Simulation summary

crystal & space group & case & method & average volume per atom [A^3/atom] & experiment \\
\hline
Ag1 Ni2 Sn1 & F$\bar{4}$3m & - & MACE-MPA-0 (machine-learned potential) & 15.1 & - \\
Al1 Ga1 In2 O6 & R3 & at 8 GPa & PBEsol & 10.5 & - \\
Be1 Cd2 Se4 Zn1 & Pm & +1.5% biaxial strain in the (100) plane & revPBE & 26.3 & - \\
N2 Sc1 Y1 & P4/mmm & -1% uniaxial strain along [110] & PBEsol & 12.8 & - \\
Bi8Se3Te & P3m1 & - & LDA & 30.7 & - \\
C1 Si1 & R$\bar{3}$m & - & AM05 & 11.0 & C1 Si1 (R3m): volume = 10.36 Å³/atom (diffraction) \\
4H-ZnS & - & - & PBEsol & 19.2 & volume = 19.81 Å³/atom (4-layer polytype, diffraction) \\
Hg1 Te8 Zn7 & Pm & -1.5% biaxial strain in the (010) plane & PBEsol & 28.2 & - \\
Ba1 C1 O3 & R32 & - & LDA & 16.2 & Ba1 C1 O3 (Pnma): volume = 15.19 Å³/atom (diffraction) \\
Li12 Mo1 N8 Re1 & P$\bar{4}$m2 & - & PBEsol & 9.7 & - \\
Ge1 Si1 & Pnma & +2% uniaxial strain along [010] & MACE-MPA-0 (machine-learned potential) & 22.1 & - \\
Ge1 N8 Si5 & Pm & -0.8% biaxial strain in the (100) plane & PBEsol & 10.7 & - \\
S1 Sb2 Te2 & R3m & +0.75% biaxial strain in the (0001) plane & SevenNet-0+D3(BJ) (machine-learned potential) & 28.9 & - \\
rock-salt TiC & Fm-3m & at 10 GPa & rSCAN & 9.7 & TiC (Fm-3m) at ambient pressure: volume = 10.13 Å³/atom (diffraction) \\
Cl1 Hg1 I1 & P$\bar{4}$m2 & - & PBE+D3(BJ) & 33.9 & - \\
Hf1 O3 Sr1 & Cmcm & +1% uniaxial strain along [100] & MACE-MPA-0 (machine-learned potential) & 14.0 & - \\